First-principles data

r2SCAN+U run on CeBaI4 [C2/c, No. 15] finished: atomic volume = 42.3 A^3/atom [experiment: volume 40.05 Å³/atom (diffraction)]
r2SCAN+U run on MoCrLaCaO6 [Pc, No. 7] finished: atomic volume = 12.0 A^3/atom
r2SCAN+rVV10 run on MgGe2Te3 [Immm, No. 71] finished: atomic volume = 26.3 A^3/atom
DFT (r2SCAN) run on CuHoP2 [P4/nmm, No. 129] finished: atomic volume = 16.6 A^3/atom
r2SCAN+U run on perovskite MnNaF3 finished: atomic volume = 12.6 A^3/atom [experiment: volume 12.76 Å³/atom (diffraction)]
r2SCAN+rVV10 run on FeBiO [P2/c, No. 13] finished: atomic volume = 18.4 A^3/atom
DFT (r2SCAN) run on Sr3YIrO6 [R-3c] finished: atomic volume = 14.3 A^3/atom
DFT (r2SCAN) run on Ca4As2S [I-42d, No. 122] finished: atomic volume = 24.6 A^3/atom
r2SCAN+U run on NbTaMnO6 [P4_2nm, No. 102] finished: atomic volume = 11.8 A^3/atom
DFT (r2SCAN) run on CrBa2N3 [P-1, No. 2] finished: atomic volume = 18.0 A^3/atom
DFT (r2SCAN) run on ZnAgPO4 [P2_1/c, No. 14] finished: atomic volume = 14.0 A^3/atom [experiment: volume 14.08 Å³/atom (296 K, diffraction)]
DFT (r2SCAN) run on BaLiBO3 [P2_1/c, No. 14] finished: atomic volume = 12.6 A^3/atom [experiment: volume 12.51 Å³/atom (diffraction)]